{"formula": "SrSn3O4", "sg": "Cm", "xc": "rev-vdW-DF2", "volumetric mass density [g/cm^3]": 5.906, "mean nearest-neighbour distance [Å]": 2.178, "cell parameter a [Å]": 5.116, "b-axis lattice constant [Å]": 4.800, "lattice parameter c [Å]": 11.64, "conventional-cell β [deg]": 92.64}
{"formula": "hexagonal Cl2KPPb2", "sg": "P-6m2, no. 187", "case": "under 4 GPa", "xc": "PBE+D3(BJ)", "atomic volume [Å^3/atom]": 26.2}
{"formula": "zinc-blende indium monoarsenide", "sg": "F-43m, no. 216", "case": "-4.5% equibiaxial strain in (001)", "xc": "GFN1-xTB (tight binding)", "E_strain [meV per atom]": 16.95, "avg. in-plane stress (+ = tension) [GPa]": -2.249}
{"formula": "orthorhombic ordered W0.25Mo0.75S2", "sg": "Pmm2, no. 25", "case": "-3% equibiaxial strain in (010)", "xc": "PBE+D3(BJ)", "atomic volume [Å^3/atom]": 16.5}
{"formula": "NbRu", "sg": "P4/mmm", "case": "at 5 GPa", "xc": "DFT-PBEsol", "ΔV/V0 [%]": -1.859}
{"formula": "tetragonal ordered Sn0.25Si0.75", "sg": "P-4m2, no. 115", "xc": "GW (G0W0 from PBE)", "calculated smallest direct gap [eV]": 0.910}
{"formula": "orthorhombic dicalcium ruthenate (Ca2RuO4)", "sg": "Cmce, no. 64", "xc": "revPBE", "density of states N(E) averaged over approximately EF ± 0.4 eV [states/eV per atom]": 0.385, "spin polarization ratio near the Fermi energy [%]": -10.49, "maximum local spin moment [μ_B]": 0.951, "experiment": "Ca2RuO4 (S-Pbca (insulating)): ordered moment = 1.3 μB (for Ru, neutron powder diffraction)"}
{"formula": "Sn4Ge9Si3", "sg": "P3m1", "xc": "MS2", "remark": "doubtful: it includes the strain energy of another functional's geometry", "formation energy per atom [eV/atom]": 0.11}
{"formula": "TaSi3Ge4", "sg": "P-4m2", "xc": "MACE-MPA-0 (machine-learned potential)", "wavenumber of the lowest-lying optical phonon at the Brillouin zone centre (negative if imaginary) [1/cm]": 45.16}
{"formula": "orthorhombic HfS4Sn", "sg": "Cmmm, no. 65", "case": "+1.5% axial strain along [100] at fixed cross-section", "xc": "rev-vdW-DF2", "density of states N(E) averaged over approximately EF ± 0.2 eV [states/eV per atom]": 0.075}
{"formula": "tetragonal ordered Zr0.5Ti0.5CoP", "sg": "P-4m2, no. 115", "xc": "DFT (LDA)", "remark": "doubtful", "electron effective mass m* [m₀]": 1.87}
{"formula": "trigonal AgSe2Y", "sg": "P3m1, no. 156", "xc": "SevenNet-l3i5 (machine-learned potential)", "remark": "without LO-TO splitting", "maximum zone-center phonon frequency (no LO-TO splitting) [1/cm]": 189}
{"formula": "hexagonal ordered Mo0.5W0.5SSe", "sg": "P-6m2, no. 187", "case": "+1.5% equibiaxial strain in (0001)", "xc": "DFT (LDA)", "orientationally averaged effective hole mass (harmonic average) [m₀]": 0.643}
{"formula": "tetragonal CsLaO7P2", "sg": "P4/mmm, no. 123", "xc": "DFT-r2SCAN", "atomic volume [Å^3/atom]": 12.4}
{"formula": "Rb4KFe3O6", "sg": "I-42d", "xc": "PBE+U", "atomic volume [Å^3/atom]": 20.5}
{"formula": "α-trisilicon tetranitride", "sg": "P31c, no. 159", "case": "-0.5% equibiaxial strain in (0001)", "xc": "DFT-PBE", "remark": "doubtful", "orientationally averaged effective hole mass (harmonic average) [m₀]": 1.454}
{"formula": "rhombohedral ordered ZnSn0.5Si0.5O3", "sg": "R3, no. 146", "case": "+3% equibiaxial strain in (11-20)", "xc": "DFT-PBEsol", "atomic volume [Å^3/atom]": 10.2}
{"formula": "rhombohedral ordered Ga0.6Al0.4P0.2As0.8", "sg": "R3m, no. 160", "xc": "MACE-MPA-0 (machine-learned potential)", "formation energy per atom [eV/atom]": -0.42}
{"formula": "tetragonal ordered Nb0.5Ta0.5C", "sg": "P4/mmm, no. 123", "xc": "optB86b-vdW", "wavenumber of the lowest-lying optical phonon at the Brillouin zone centre (negative if imaginary) [1/cm]": 177.3}
{"formula": "cubic ordered AlAs0.25P0.75", "sg": "P-43m, no. 215", "xc": "PET-OMAD-S (machine-learned potential)", "remark": "without LO-TO splitting", "maximum zone-center phonon frequency (no LO-TO splitting) [1/cm]": 420}
{"formula": "LiOsO3", "sg": "R-3c", "case": "-1.5% biaxial strain in the (0001) plane", "xc": "LAK", "density of states N(E) averaged over approximately EF ± 0.2 eV [states/eV per atom]": 0.549, "E_strain [meV per atom]": 4.740, "avg. in-plane stress (+ = tension) [GPa]": -4.683}
{"formula": "cubic Au2Co8Zn3", "sg": "I-43m, no. 217", "xc": "DFT-PBE", "cell parameter a [Å]": 8.729}
{"formula": "MgHfTa2O8", "sg": "C2", "case": "-0.5% uniaxial strain along [001]", "xc": "SevenNet-l3i5 (machine-learned potential)", "atomic volume [Å^3/atom]": 11.3}
{"formula": "half-Heusler LiInGe", "sg": "F-43m", "xc": "DFT (LDA)", "atomic volume [Å^3/atom]": 20.2}
{"formula": "V2GeO4F2", "sg": "Pnma", "xc": "vdW-DF-C09", "net spin moment [μB/atom]": 0.44}
{"formula": "orthorhombic BCoFe", "sg": "Ima2, no. 46", "case": "-1.5% equibiaxial strain in (001)", "xc": "DFT-PBEsol", "maximum first-shell bond length around boron [Å]": 2.130, "perpendicular strain ε⊥ along the (001) normal [%]": 1.319}
{"formula": "argutite (germanium oxide)", "case": "-2% equibiaxial strain in (001)", "xc": "HSE06@PBE", "calculated band gap Eg [eV]": 3.57, "experiment": "unstrained GeO2 (rutile, P42/mnm): band gap = 4.68 eV"}
{"formula": "wilkmanite (Ni3Se4)", "sg": "C2/m", "case": "+4.5% biaxial strain in the (010) plane", "xc": "DFT-PBE", "cell parameter a [Å]": 12.52, "b-axis lattice constant [Å]": 3.538, "lattice parameter c [Å]": 6.489, "volumetric mass density [g/cm^3]": 6.590, "mean nearest-neighbour distance [Å]": 2.444, "minimum first-shell distance around Ni [Å]": 2.396, "experiment": "Ni3Se4 (C2/m): a = 12.15 Å (powder, diffraction, on the paper's own axes); unstrained Ni3Se4 (wilkmanite, C2/m): density = 6.88 g/cm³"}
{"formula": "cubic AgErSn", "sg": "F-43m, no. 216", "xc": "WC", "net spin moment [μB/atom]": 0.86}
{"formula": "V2SSe3", "sg": "P-3m1", "xc": "PBE+D3(BJ)", "C13 [GPa]": 17.68, "C33 [GPa]": 50.93, "C44 [GPa]": 12.31, "maximum local spin moment [μ_B]": 0.764, "Poisson's ratio (Voigt–Reuss–Hill average)": 0.262}
{"formula": "monoclinic Pb4S4SeZn", "sg": "Cm, no. 8", "xc": "DFT-PBEsol", "orientationally averaged effective hole mass (harmonic average) [m₀]": 0.509}
{"formula": "monoclinic Al5As3InP3", "sg": "Cm, no. 8", "xc": "DFT-r2SCAN", "remark": "doubtful", "electron effective mass m* [m₀]": 0.34}